trigonal ordered Mg₀.₂₅Cd₀.₂₅Zn₀.₅O(112̄0) [P3m1], 5.0 Å film / DFT-PBE / theoretical direct band gap 1.418 eV
tetragonal lithium aluminium oxide (LiAlO₂) [P4₁2₁2], (001) facet, 4.7 Å film / revPBE+D3(BJ) / theoretical direct band gap 3.629 eV
monoclinic Ir₂SbAsS₂(001) [P2₁], 17.7 Å film / DFT (LDA) / theoretical direct band gap 0.553 eV
periclase (magnesium monoxide), (001) facet, 8.5 Å film / HSEsol / theoretical direct band gap 4.931 eV; vs measured: bulk MgO (Fm-3m): band gap = 7.8 eV (direct)
GeSb2Se4 [R3m], sheet, 1 layer / HSEsol / theoretical direct band gap 0.591 eV
1T-SnSe2 [P-3m1] / HSEsol / theoretical direct band gap 1.400 eV; vs measured: smallest direct gap = 1.62 eV (CdI2 type (C6), direct transition, optical absorption)
beta-Si3N4 [P63/m] / WC / theoretical direct band gap 4.235 eV; vs measured: Si3N4 (cubic spinel, Fd-3m): band gap = 4.8 eV (powder, soft X-ray absorption and emission spectroscopy)
orthorhombic ordered ZnS₀.₅Se₀.₅ [Pmc2₁] / PBE0@PBE / theoretical direct band gap 3.342 eV
orthorhombic SnPbS₂(010) [Amm2], 6.2 Å film / HSE06@PBE (remark: doubtful) / theoretical direct band gap 1.837 eV
alpha-molybdic anhydride, 2D sheet, 2 layers / DFT (r2SCAN) / theoretical direct band gap 2.861 eV; vs measured: MoO3 (orthorhombic alpha-MoO3, Pnma): smallest direct gap = 3.2 eV (nanostructure, diffuse reflectance spectroscopy)
tetragonal Cd₃SeTe₂(100) [I4̄m2], 4.5 Å film / GLLB-SC / theoretical direct band gap 3.083 eV
monoclinic yttrium orthoscandate (YScO₃) [P2₁/m] / GLLB-SC / theoretical direct band gap 7.419 eV
cubic cesium silicofluoride (Cs₂SiF₆) [Fm3̄m], (110) facet, 12.5 Å film / HSE06@PBE / theoretical direct band gap 8.473 eV
rhombohedral BiAsSe₂Te [R3m], 2D sheet, 1 layer / r2SCAN+D3(BJ) / theoretical direct band gap 1.412 eV
antifluorite Li2S [Fm-3m], (111) surface, 6.6 Å film / DFT-PBEsol / theoretical direct band gap 3.550 eV
SnSSe [Cm] / DFT (LDA) / theoretical direct band gap 0.829 eV
rhombohedral digallium trisulfide (Ga₂S₃) [R3̄], (112̄0) facet, 6.2 Å film / DFT-PBE (remark: doubtful: the cells may differ in a second way, such as a distortion that only some of them made, so their differences needn't come from the stated change) / theoretical direct band gap 2.173 eV; vs measured: bulk Ga2S3 (Cc): band gap = 2.8 eV
trigonal ordered Cd₀.₅Hg₀.₅S(112̄0) [P3m1], 6.3 Å film / HSE06@PBE / theoretical direct band gap 2.481 eV
rhombohedral ordered ZnSe₀.₅Te₀.₅(112̄0) [R3m], 4.1 Å film / HSE06@PBE / theoretical direct band gap 3.289 eV; vs measured: bulk ZnSe0.5Te0.5 (alloy, F-43m): band gap = 2.12 eV
diamond cubic elemental silicon(111), 6.3 Å film, hydrogen-capped / HSE06@PBE / theoretical direct band gap 2.766 eV; vs measured: bulk Si (Fd-3m): smallest direct gap = 3.4 eV (300 K)
orthorhombic perovskite strontium hafnium oxide(100) [Pnma], 8.7 Å film / vdW-DF-C09 / theoretical direct band gap 3.636 eV; vs measured: SrHfO3 (Pnma): band gap = 6.1 eV (film, spectroscopic ellipsometry)
rhombohedral Hf₃S₅Se [R3], 2D sheet, 3 layers / HSE06@PBE / theoretical direct band gap 2.483 eV; vs measured: bulk Hf3S5Se (alloy, P-3m1): band gap = 1.73 eV (300 K, optical absorption edge)
trigonal potassium germanium fluoride(101̄0), 19.5 Å film / RPBE / theoretical direct band gap 6.213 eV
rocksalt lithium iodide(110), 10.6 Å film / DFT (r2SCAN) / theoretical direct band gap 4.234 eV; vs measured: bulk LiI (Fm-3m): band gap = 6.0 eV
4H-carborundum(101̄0), 5.3 Å film, hydrogen-capped / PBE0@PBE / theoretical direct band gap 4.888 eV; vs measured: bulk SiC (3C, F-43m): smallest direct gap = 6.0 eV (298 K)
rhombohedral ordered In₀.₈Al₀.₂P₀.₄As₀.₆(112̄0) [R3m], 4.2 Å film / DFT (r2SCAN) / theoretical direct band gap 2.147 eV
CdZnSe2 [Pmc21], (010) surface, 7.2 Å film / DFT-PBEsol / theoretical direct band gap 1.596 eV; vs measured: bulk CdZnSe2 (alloy, F-43m): band gap = 2.1 eV (experimental value quoted from Adachi's 2009 compilation)
monoclinic ordered Sb₂Se₁.₅Te₁.₅ [Pm] / HSE06@PBE / theoretical direct band gap 1.036 eV
GaAl2Sb3 [P3m1], (11-20) surface, 4.3 Å film / hybrid DFT (HSE06) / theoretical direct band gap 1.975 eV
w-aluminium nitride(101̄0), 5.4 Å film / HSE06@PBE / theoretical direct band gap 3.922 eV; vs measured: bulk AlN (P63mc): band gap = 6.02 eV
tetragonal LaOBiS₂, 2D sheet, 2 layers / HSE06@PBE / theoretical direct band gap 1.014 eV; vs measured: bulk LaOBiS2 (layered BiS2-type, P4/nmm): band gap = 1.1 eV (ceramic, 300 K, ultraviolet photoemission)
orthorhombic ordered Si₀.₅Ge₀.₅O₂(100) [Cmmm], 12.3 Å film / DFT-PBEsol / theoretical direct band gap 2.415 eV